Computed values

Formula	Symmetry	System	experiment	Theory	Remark	Result
Sc3In2GaN6	R3	-	-	r2SCAN meta-GGA	without LO-TO splitting	highest zone-center phonon 626 cm⁻¹
Pb2TiFeO6	P4/mmm	-	-	PET-OMat-S (machine-learned potential)	-	volume 12.4 Å³ per atom
cubic perovskite BaTiO3	-	(001) plane strained biaxially by +1.2%	unstrained BaTiO3 (Pm-3m): volume = 12.89 Å³/atom (diffraction)	r2SCAN meta-GGA	-	volume 13.0 Å³ per atom
Cd6Se5Te	R3	+2% uniaxial strain along [0001], other dimensions held	-	DFT-LDA	-	uniaxial stress, positive in tension 1.724 GPa
CaGdCuO4	I4mm	-	-	MACE-MPA-0 (machine-learned potential)	-	elastic constant C44 72.15 GPa
InPOF5	C2/m	-	-	DFT (PBEsol)	-	electron effective mass 0.59 electron masses
Ni3Cd3S4	Pm	-	-	r2SCAN meta-GGA	doubtful: it includes the strain energy of another functional's geometry	formation energy -0.43 eV per atom
cubic SrTiO3	-	-0.8% uniaxial deformation along [110]	-	r2SCAN+rVV10	-	energy relative to the unstrained cell 0.804 meV/atom; uniaxial stress, positive in tension -2.487 GPa
YZn	Fm-3m	-	YZn (Pm-3m): band gap = 0 eV (a metal, no gap)	DFT (PBEsol)	-	calculated band gap 0.00 eV
CdIn2GeO6	P-6m2	2.5 GPa	-	r2SCAN+rVV10	-	density of states within about 0.2 eV of the Fermi level 0.074 states/eV per atom
SnGe	R-3m	+1.5% uniaxial deformation along [11-20]	-	DFT (PBE)	-	mean transverse strain -0.365 %
Hf4TaC5	R-3m	-	-	SCAN	-	density of states within about 0.2 eV of the Fermi level 0.189 states/eV per atom
Gd2Ga2Ge5	C2/m	-	-	PBE+U	-	lattice constant a 8.351 Å; lattice constant b 8.614 Å; lattice constant c 10.74 Å; β of the conventional cell 101.6 °
PbSn4Te5	I4/mmm	-	-	DFT (PBE)	-	volume 33.9 Å³ per atom
LiAuO	Fddd	-1.5% uniaxial deformation along [100]	-	DFT (PBE)	-	energy relative to the unstrained cell 0.735 meV/atom; uniaxial stress, positive in tension -1.179 GPa
NbSnS2	P6_3/mmc	3 GPa	-	DFT (PBEsol)	-	density of states within about 0.2 eV of the Fermi level 0.300 states/eV per atom